tristrontium diarsenide [Immm, #71], (010) slab, 6.0 Å thick layer by DFT-HSE06 -> calculated bandgap energy 0.96 eV
BaCo2O3 [P2/m, #10] by HISS (remark: doubtful) -> calculated bandgap energy 3.10 eV
Cu2HgSnS4 [Pmn2_1, #31], (110) slab, 10.1 Å thick layer by DFT-PBEsol -> calculated bandgap energy 0.38 eV [experiment: bulk Cu2HgSnS4 (I-42m): band gap 0.83 eV (powder, UV/Vis/NIR diffuse reflectance)]
Mg2La3In [P4/mmm, #123], (110) slab, 5.5 Å thick layer by DFT-PBEsol -> calculated bandgap energy 0.00 eV